MoSeTe, isolated sheet, 2L, θ = 180°, Se atop Te by HSE06 hybrid DFT (remark: doubtful) -> ionization energy 4.50 eV
CuAgAl2Se4 (I-4), 1 + 1 superlattice by DFT (PBE) -> crystallographic density Dx 4.740 g/cm^3, mean NN distance 2.458 Å, lattice parameter along the a axis 5.818 Å, c-axis length 11.20 Å, mean bond length at the Cu site for 4-fold coordination 2.464 Å, mean bond length at the Ag site for 4-fold coordination 2.641 Å
Ta2Nb2CN2 (I-4m2), (1,1) superlattice by DFT (PBE) -> DOS within ~0.4 eV of EF 0.436 states/eV per atom
indium monotelluride, isolated sheet, parallel-stacked bilayer, Te on top of Te by DFT (PBEsol) -> calculated Eg 1.22 eV
zinc-blende GaSb (F-43m) by PET-MAD-S 1.6 (machine-learned potential) -> empirically predicted hardness HV 4.339 GPa, isotropic aggregate VP 3.976 km/s, shear sound speed (polycrystalline) 2.286 km/s, Debye temperature from elastic wave velocities 246.3 K; vs lab value: microindentation hardness = 469 kgf/mm², longitudinal speed of sound = 4.3 km/s, transverse speed of sound = 2.52 km/s, Debye temperature = 265 K (bulk value)
MoWO6 (P2_1/m), (2,2) superlattice by DFT (PBE) -> ΔHf -2.04 eV atom⁻¹
Co2Pt3PdNi2 (Pmm2) by DFT (PBE) -> crystallographic density Dx 14.34 g/cm^3, mean NN distance 2.606 Å, lattice parameter along the a axis 3.745 Å, unit-cell parameter b 3.820 Å, c-axis length 7.503 Å, mean bond length at the Co site for 12-fold coordination 2.668 Å
MgCdHgTe3 (Imm2) by DFT (PBEsol) -> ΔHf -0.44 eV atom⁻¹
Zr2CN (P4/nmm) by DFT (PBEsol) -> DOS within ~0.4 eV of EF 0.225 states/eV per atom
C15 HfNi2 (Fd-3m) by DFT (PBE) -> lattice parameter along the a axis 6.927 Å, crystallographic density Dx 11.82 g/cm^3, mean NN distance 2.590 Å, mean bond length at the Ni site for 6-fold coordination 2.449 Å; vs lab value: a = 6.906 Å (diffraction)
SrCaFe2O4 (P4/mmm), (1,1) superlattice by revPBE (remark: doubtful: it includes the strain energy of another functional's geometry) -> ΔHf -1.76 eV atom⁻¹
ThPSe (P4/nmm) by r2SCAN meta-GGA -> ΔHf -1.64 eV atom⁻¹
BiSbSe3, isolated sheet, parallel-stacked bilayer, Se on top of Se by DFT-LDA -> EA 5.31 eV
Li4GaBSb2 (R-3m), (1,1) superlattice by r2SCAN meta-GGA -> DOS within ~0.4 eV of EF 0.159 states/eV per atom
WSSe, isolated sheet, two monolayers in the same orientation, selenium above sulfur by LDA+SOC (remark: doubtful) -> ionization energy 5.79 eV
FeSeS (P2_12_12), (2,2) superlattice by DFT (PBE) -> arithmetic mean of the Voigt and Reuss shear moduli 102.3 GPa, Young's modulus E in the Hill approximation 241.4 GPa, polycrystalline Poisson's ratio ν (Hill average) 0.180, isotropic aggregate VP 6.608 km/s, shear sound speed (polycrystalline) 4.129 km/s, Debye temperature from elastic wave velocities 544.4 K
MgLaScO4 (P4/nmm), 2 + 2 superlattice by r2SCAN meta-GGA -> crystallographic density Dx 5.291 g/cm^3, mean NN distance 2.026 Å, lattice parameter along the a axis 3.813 Å, c-axis length 11.75 Å, mean bond length at the La site for 9-fold coordination 2.638 Å, mean bond length at the Sc site for 9-fold coordination 2.495 Å
Ti4Ag2LiCu (P4mm), (2,2) superlattice by r²SCAN+D3(BJ) -> ΔHf -0.03 eV atom⁻¹
scandium niobate (Cmmm) by DFT (PBE) -> ΔHf -3.06 eV atom⁻¹
Sc2InN3 (Immm) by WC (remark: doubtful) -> hole eff. mass (directional harmonic avg.) 0.579 m₀
PbTl2GeTe2, isolated sheet, two monolayers in the same orientation, tellurium above thallium by PBE+D3(BJ) -> DOS within ~0.2 eV of EF 0.110 states/eV per atom, bilayer binding energy 0.364 J m-2
Ga2TeSe, isolated sheet, double layer, 180° relative rotation, Te facing a hollow of the other layer by HSE06 hybrid DFT -> calculated Eg 1.60 eV
tungsten disulfide, isolated sheet, two monolayers in the same orientation, sulfur above tungsten by PET-MAD-S 1.6+D3(BJ) (machine-learned potential) -> bilayer binding energy 0.479 J m-2
BaCaAl4Pb2Si2 (P3m1), (2,2) superlattice by PBE+D3(BJ) (remark: doubtful: it includes the strain energy of another functional's geometry) -> ΔHf -0.12 eV atom⁻¹
orthorhombic calcium bromide by PBE0@PBE -> calculated Eg 6.66 eV
SiGeS4 (Pbcm), (2,2) superlattice by MACE-MPA-0+D3(BJ) (machine-learned potential) -> bulk modulus K 21 GPa
PtSSe, isolated sheet, 2L, θ = 180°, Se atop Pt by DFT-LDA (remark: doubtful) -> ionization energy 5.94 eV
PtPdTe2Se2 (P2), (2,2) superlattice by DFT (PBEsol) -> mean bond length at the Se site for 3-fold coordination 2.553 Å, mean bond length at the Te site for 3-fold coordination 2.663 Å
Ni2SeS (P-6m2), (3,3) superlattice by r²SCAN+rVV10 -> DOS within ~0.4 eV of EF 0.714 states/eV per atom
CdMg3S4 (Cm) by PET-MAD-S 1.6+D3(BJ) (machine-learned potential) -> ΔHf -1.51 eV atom⁻¹
AgPt (Pmmn), 2 + 2 superlattice by DFT (PBE) -> calculated Eg 0.00 eV
MoWSi2C4 (P3m1), (1,1) superlattice by PET-OMat-S (machine-learned potential) -> bulk modulus K 208 GPa